Simulation summary

In2GaBi3 (C222), biaxial ε_∥ = -1.6%, (100) plane
functional: DFT (PBEsol)
volume: 27.6 A^3/atom

SrCaFe4O8 (Imm2)
functional: PBE+U
net magnetic moment μ: 0.00 μ_B/atom

Pt2GeSi (P2_1/m)
functional: r2SCAN meta-GGA
near-Fermi-level density of states (DOS, window half-width ≈ 0.2 eV): 0.227 states/eV per atom

Sr2PbHf3O9 (P4/mmm), 4 GPa
functional: DFT-LDA
theoretical E_g: 3.04 eV

hexagonal Ni2In (P63/mmc), at 2 GPa
functional: DFT (PBE)
relative volume change: -1.482 %

Cs2SnI6 (Fm-3m)
functional: r2SCAN meta-GGA
volume: 46.1 A^3/atom
experiment: volume 43.67 Å³/atom (293 K, diffraction)

AgNa7O4 (R-3m)
functional: MACE-MPA-0 (machine-learned potential)
elastic stiffness c11: 42.45 GPa
elastic stiffness c12: 30.80 GPa
elastic stiffness c13: 25.31 GPa
elastic stiffness c33: 48.38 GPa
elastic stiffness c44: -0.61 GPa

LuScAl2O6 (I-42m), same cell size and shape as LaScAl2O6
functional: DFT (PBEsol)
remark: without LO-TO splitting
top zone-centre optical mode: 749 cm⁻¹

K4AgAuSbP (Cm)
functional: SevenNet-0 (machine-learned potential)
volume: 32.3 A^3/atom

InAl4N5 (R3m)
functional: SevenNet-0 (machine-learned potential)
bulk modulus B: 186 GPa

CdHgZn2S4 (P3m1), biaxial ε_∥ = +1%, (10-10) plane
functional: SevenNet-l3i5+D3(BJ) (machine-learned potential)
volume: 22.7 A^3/atom

Ti2Ga (P6_3/mmc), uniaxial strain ε = -1% along [11-20]
functional: PET-OMat-S (machine-learned potential)
volume: 16.1 A^3/atom
experiment: unstrained Ti2Ga (P63/mmc): volume 16.15 Å³/atom (diffraction)

Ti2CS2 (I4/mmm), +0.5% biaxial strain in the (001) plane
functional: PBE+D3(BJ)
volume: 16.6 A^3/atom

TaMoB2 (R-3m)
functional: rSCAN
near-Fermi-level density of states (DOS, window half-width ≈ 0.2 eV): 0.318 states/eV per atom
average Fermi velocity: 5.340 10⁵ m/s

GaAlN2 (P3m1)
functional: DFT (PBE)
formation energy: -0.91 eV atom⁻¹

InGaO3 (R3c)
functional: GW (G0W0 from PBE)
theoretical E_g: 3.12 eV
experiment: InGaO3 (β-Ga2O3 type, C2/m): band gap 3.3 eV (approximate)

AlZrCN (P4/mmm), +1.5% (001) biaxial strain, out-of-plane dimension fixed
functional: DFT (PBEsol)
nearest-neighbor distance averaged over all atoms: 2.242 Å
minimum first-shell coordination distance d_min of Al: 2.242 Å
maximum distance from Al to its first-shell neighbors: 2.264 Å

ZrSiO4 (P321)
functional: optB88-vdW
theoretical E_g: 4.42 eV
experiment: ZrSiO4 (phase not stated): band gap 6.5 eV

Al5P2As3 (R3m)
functional: SevenNet-l3i5 (machine-learned potential)
formation energy: -0.56 eV atom⁻¹

Ga2TeS (P4/mmm)
functional: DFT (PBE)
near-Fermi-level density of states (DOS, window half-width ≈ 0.2 eV): 0.320 states/eV per atom
average Fermi velocity: 9.348 10⁵ m/s

BaSrZr2O6 (Imm2), at 20 GPa
functional: r2SCAN meta-GGA
remark: doubtful
hole effective mass (harmonic mean over directions): 5.496 m_e

monoclinic HfO2 (P2_1/c)
functional: r2SCAN+rVV10
remark: doubtful
hole effective mass (harmonic mean over directions): 2.690 m_e

SnGeO4 (I-4m2), +2.4% uniaxial strain along [001], other dimensions held
functional: HSE06@PBE
theoretical min. direct gap: 2.851 eV

TiSiO4 (F-43m), biaxial ε_∥ = -1.5%, (001) plane
functional: LDA+U
ΔE vs. the undeformed cell: 2.290 meV/atom
average in-plane stress (tensile positive): -1.184 GPa

MgGeZn2O4 (Cm)
functional: MACE-MPA-0 (machine-learned potential)
bulk modulus B: 93 GPa

HfZrH4 (P4/mmm)
functional: PET-MAD-S 1.6 (machine-learned potential)
volume: 9.0 A^3/atom

BaSrTi2O6 (Pm)
functional: PBE0
theoretical E_g: 4.38 eV
experiment: Ba0.5Sr0.5TiO3 (alloy, Pm-3m): optical gap 3.05 eV (film, spin-coated at 5500 rpm on Si, annealed at 850 C, Tauc plot from reflectance)

LaCuOS (P4/nmm), uniaxial strain ε = +1.5% along [110]
functional: DFT (PBEsol)
minimum optical phonon frequency ω_min at the Γ point (imaginary modes negative): 66.74 cm⁻¹
average electronic part of the relative permittivity: 7.608
zero-frequency electronic refractive index (directional average): 2.758

Ag2H2PCl (Amm2)
functional: PBE+D3(BJ)
volume: 15.1 A^3/atom

MnPtNi2 (Pmm2), biaxial ε_∥ = +1%, (001) plane
functional: SevenNet-0 (machine-learned potential)
remark: doubtful: this method may have relaxed the cell to another structure than the given one
ΔE vs. the undeformed cell: -0.886 meV/atom
average in-plane stress (tensile positive): 1.690 GPa

Ba2TiRuO6 (Amm2)
functional: MACE-MPA-0 (machine-learned potential)
bulk modulus B: 134 GPa

La2ScAlO6 (I4/m)
functional: MACE-MPA-0 (machine-learned potential)
remark: without LO-TO splitting
top zone-centre optical mode: 697 cm⁻¹